Calculated properties

Calculations on Cu6SnSi [Pmm2] (-1.2% [010] uniaxial strain) with AM05 yield a volume per atom of 12.7 Å^3/atom.
When unstrained SiO2 (P3221) is measured, the highest zone-centre phonon is 1157 cm⁻¹ (1.5 K, infrared reflectivity fit). Calculations on alpha-quartz SiO2 [P3221] (+1% biaxial strain in the (0001) plane) with DFT (PBE) (remark: without LO-TO splitting) yield a top zone-centre optical mode of 1140 cm-1.
Calculations on Nb3ZrN4 [C2/m] (lattice parameters set to Hf3ZrN4 values) with DFT (PBEsol) yield a D(E) averaged from about 0.2 eV below to about 0.2 eV above E_F of 0.346 states/eV per atom.
With PBE+D3(BJ), we obtain for indium(II) telluride [P63/mmc] (lattice parameters set to InSe values) a softest optical mode frequency at q = 0 (negative if unstable) of 20.11 cm-1.
With DFT (PBE), we obtain for Co2Ni2GeSi3 [Pm] a volume per atom of 12.4 Å^3/atom.
Calculations on TaNbN [Cm] (-1.6% equibiaxial strain in (001)) with MACE-MPA-0 (machine-learned potential) yield a volume per atom of 13.5 Å^3/atom.
Experiment gives unstrained NiO (rock salt, Fm-3m) a band gap of 3.7 eV. Calculations on nickel monoxide [F-43m] (lattice parameters set to ZnO values) with DFT (PBEsol) yield a computed energy gap of 0.00 eV.
With DFT (PBEsol), we obtain for Be3MgS2Se2 [R3m] a volume per atom of 17.5 Å^3/atom.
Calculations on Nb2S5 [Pbam] with rSCAN (remark: doubtful: it includes the strain energy of another functional's geometry) yield a formation energy per atom of -0.75 eV/atom.
Calculations on Ge2VSbTe5 [P3m1] with rev-vdW-DF2 yield a volume per atom of 27.8 Å^3/atom.
Calculations on AlBNP [P3m1] (lattice parameters set to GaBNP values) with DFT (PBEsol) yield a computed energy gap of 1.16 eV.
Calculations on FePbGeTaO6 [F-43m] with LAK yield a magnetic moment of 0.50 μB/atom.
With LAK, we obtain for MoSi2-type AlAu2 [I4/mmm] a volume per atom of 17.2 Å^3/atom.
With DFT (LDA), we obtain for Rb3BrI2 [P4/mmm] a formation energy per atom of -1.89 eV/atom.
Calculations on tetragonal perovskite potassium metaniobate with HSE06@PBE yield a computed smallest direct gap of 4.322 eV.
Calculations on Ga2TeSe [R3m] with SevenNet-0+D3(BJ) (machine-learned potential) yield a volume per atom of 26.9 Å^3/atom.